Computed values

compound	space group	case	experimental value	functional	remark	result
LaBi2FeO6	R3	at 5 GPa	-	PBE0	-	net magnetization 0.50 μB/atom
W6ZnSiSe6	P-6	+1.5% uniaxial strain along [0001]	-	PET-MAD-S 1.6 (machine-learned potential)	-	cell volume per atom 19.2 Å^3/atom
hexagonal BaGaBO3F2	P-62c	-	-	SevenNet-0 (machine-learned potential)	-	formation enthalpy -2.82 eV atom⁻¹
monoclinic CoCu3Al8	C2	-	-	optB88-vdW	doubtful: it includes the strain energy of another functional's geometry	formation enthalpy -0.25 eV atom⁻¹
cubic HfNiGe	F-43m	-	-	PBE	without LO-TO splitting	highest optical phonon frequency at Γ 237 cm^-1
SiGeO4	Cmmm	-	-	PBEsol	-	cell volume per atom 8.7 Å^3/atom
trigonal AuBiO2	P3m1	-	-	PBE+D3(BJ)	-	crystallographic density Dx 10.20 g/cm^3; ⟨dNN⟩ 2.232 angstrom; c lattice constant 5.120 angstrom; average first-shell bond length around the O site 2.333 angstrom
HfSiC2	P3m1	+2.25% shear strain between [1-100] and [0001]	-	HSE06@PBE	-	computed lowest direct band-gap energy E_dir 1.980 eV
InS	-	two-dimensional crystal, in the InSe lattice	-	PBEsol	-	VBM depth below vacuum 6.17 eV
Pd3Bi2AlI2	I-4m2	at 3 GPa	-	rev-vdW-DF2	-	computed bandgap 0.00 eV
cubic HfO2	-	-	-	SCAN	doubtful: it includes the strain energy of another functional's geometry	ΔE relative to P21/c 89.43 meV/atom
Hf3ZrC2N2	Pm	-0.5% uniaxial strain along [001]	-	PBEsol	-	computed bandgap 0.00 eV
trigonal BAlAsBi	P3m1	-	-	SevenNet-l3i5 (machine-learned potential)	-	B0 51 GPa
TaPI	P-6m2	-	-	r²SCAN+D3(BJ)	-	cell length a 3.636 angstrom; c lattice constant 24.31 angstrom; crystallographic density Dx 8.085 g/cm^3; ⟨dNN⟩ 2.621 angstrom
monoclinic ordered Si0.5Ge0.5	Cm	+4.5% shear, axes [010] and [001]	-	PBEsol	doubtful: the gap is so narrow that the bands may be inverted	harmonic mean of the directional hole effective masses 0.125 m₀
cubic Fe3Si	Pm-3m	-	Fe3Si (DO3 ordered, Fm-3m): ordered moment = 1.35 μB (for Fe, polarized neutron diffraction)	PBEsol	-	density of states within about 0.2 eV of the Fermi energy 0.883 states/eV per atom; average Fermi velocity 2.112 10⁵ m/s; spin polarisation near the Fermi level -50.43 %; largest single-site spin moment (m_max) 2.031 μB